{"compound": "Hf₄C₃N", "space_group": "R-3m, #166", "method": "DFT-PBE", "remark": "doubtful: it includes the strain energy of another functional's geometry", "formation energy [eV/atom]": -1.22}
{"compound": "NiPt", "space_group": "P2, #3", "system": "+1.6% [001] uniaxial strain", "method": "MEAM (force field)", "cell volume per atom [Å³/atom]": 13.2}
{"compound": "ordered PbHg₃Se₀.₅S₀.₅Te₃", "space_group": "R3m, #160", "method": "DFT-PBEsol", "cell volume per atom [Å³/atom]": 33.4}
{"compound": "ordered Ta₀.₂₅Nb₀.₇₅W", "space_group": "Cmmm, #65", "system": "+6.75% shear deformation between [001] and [010]", "method": "DFT-PBEsol", "density of states within about 0.2 eV of the Fermi energy [states/eV per atom]": 0.665, "strain-induced change in total energy [meV per atom]": 26.59, "σ_shear [GPa]": 7.502}
{"compound": "terbium manganite", "space_group": "Pnma, #62", "method": "PBE+U", "lattice parameter a [Å]": 5.896, "b-axis length [Å]": 7.491, "unit-cell parameter c [Å]": 5.342, "expt.": "a = 5.831, b = 7.403, c = 5.297 Å (diffraction, on the paper's own axes)"}
{"compound": "ordered Cd₀.₂₅Hg₀.₂₅Zn₀.₅S", "space_group": "P3m1, #156", "method": "SevenNet-0 (machine-learned potential)", "polycrystalline shear modulus in the Voigt-Reuss-Hill approximation [GPa]": 19.73, "Hill-averaged Young's modulus [GPa]": 52.97, "C11 [GPa]": 81.07, "C12 [GPa]": 44.94, "C13 [GPa]": 37.74, "C33 [GPa]": 103.2}
{"compound": "TiBiFe₂O₆", "space_group": "R3, #146", "system": "(11-20)-plane biaxial strain: -2%", "method": "DFT-PBEsol", "magnetic moment [μ_B/atom]": 0.01}
{"compound": "PbGeSi", "space_group": "Imma, #74", "method": "DFT-PBEsol", "formation energy [eV/atom]": 0.28}
{"compound": "Ge₂Ga₂S₅", "space_group": "P-3m1, #164", "method": "DFT (LDA)", "formation energy [eV/atom]": -0.54}
{"compound": "ordered Ge₂.₅Sn₀.₅N₄", "space_group": "R-3m, #166", "method": "DFT-PBEsol", "electron effective mass m* [m_0]": 0.18}
{"compound": "cesium-I", "method": "r2SCAN+SOC", "cell volume per atom [Å³/atom]": 122.9, "expt.": "volume = 111.66 Å³/atom (78 K, diffraction)"}
{"compound": "β-GaSe", "space_group": "P63/mmc", "method": "DFT (LDA)", "calculated smallest valence-to-conduction band gap at the same k-point [eV]": 0.600, "expt.": "smallest direct gap = 1.97 eV (powder, diffuse reflectance)"}